V₂O₅ (space group Pmmn, no. 59) by DFT (LDA) → mean atomic volume 11.6 Å³/atom [experiment: volume = 12.91 Å³/atom (diffraction)]
PtHfS₄ (space group P2/m, no. 10) by PBE+D3(BJ) → a 5.633 Å, unit-cell parameter b 3.589 Å, c-axis length 5.862 Å, crystallographic density D_x 7.035 g/cm3, ⟨d_NN⟩ 2.441 Å, conventional unit-cell parameter β 92.28 °
stishovite (SiO2) (space group P42/mnm) by DFT-HSE06 → theoretical band gap 7.66 eV [experiment: optical gap = 8.75 eV (single crystal, 290 K, optical absorption threshold)]
LaLi₃ (space group P4/mmm, no. 123) by PET-OMat-S (machine-learned potential) → lowest optical phonon frequency at Γ (imaginary shown as negative) -65.92 cm⁻¹
SnSe2, sheet by DFT-PBE → theoretical band gap 0.80 eV
ordered PtS₁.₄Se₀.₆ (space group P3m1, no. 156), uniaxial strain ∥ [11̄00]: -1.6% by rev-vdW-DF2 → E(ε) − E(0) 2.134 meV per atom, uniaxial stress (tension positive) -2.228 GPa
ordered HfSn₀.₅Ge₀.₅O₄ (space group Immm, no. 71), biaxial ε_∥ = -0.5%, (100) plane by PET-OMAD-S+D3(BJ) (machine-learned potential) → mean atomic volume 11.4 Å³/atom
CsCuCl3 (space group Pm-3m) by PET-OMat-S (machine-learned potential) → bulk modulus B_0 36 GPa [experiment: CsCuCl3 (distorted hexagonal perovskite, P6522): bulk modulus = 17 GPa (300 K, synchrotron powder XRD in diamond anvil cell)]